PBEsol predicts that SnSi3C4 [P-43m] (uniaxial strain ε = +0.8% along [111]) has a theoretical band gap of 1.71 eV.
PBE+D3 gives LuLaSn6 [P4/mmm] a volume of 26.7 Å³ per atom.
PET-MAD-S 1.6 (machine-learned potential) gives Ag2Sr2AsSb [P-6m2] a lowest optical phonon at the zone centre (negative if imaginary) of 40.00 cm⁻¹.
GW (G0W0@PBE) predicts that Sr2H2ClBr [P4mm] ([110], [001] shear strain component = +4.5%) has a theoretical smallest direct gap of 5.896 eV.
optB88-vdW gives Al3Sb2As [I-4m2] a formation energy of -0.36 eV per atom.
Measurements on WP (Pnma) find a volume of 14.39 Å³/atom (diffraction). PBE predicts that WP [P-6m2] has a volume of 14.8 Å³ per atom.
PBE predicts that GaIn3P4 [Amm2] (under 6 GPa pressure) has a volume of 23.1 Å³ per atom.
PET-OMat-S (machine-learned potential) predicts that MnZrSi2 [Pmn21] has a bulk modulus of 137 GPa.
revTPSS gives Fe2Pt3Ni3 [Cmmm] (+3% uniaxial strain along [010]) a magnetic moment of 1.25 μB per atom.
PET-OMat-S (machine-learned potential) predicts that Ni2PdPtSi4 [Pm] (+2.4% isotropic strain within the (100) plane) has an energy relative to the unstrained cell of 9.227 meV/atom and a mean in-plane stress, positive in tension of 4.348 GPa.
PBE predicts that TaHf [Cmmm] ([001], [010] shear strain component = +4.5%) has a density of states within about 0.2 eV of the Fermi level of 1.695 states/eV per atom, a mean Fermi velocity of 4.010 10⁵ m/s, an energy relative to the unstrained cell of 1.557 meV/atom and a shear stress of 0.486 GPa.
PBE gives Sn3TiS4Se4 [P3m1] (+0.75% isotropic strain within the (0001) plane) a theoretical band gap of 0.19 eV.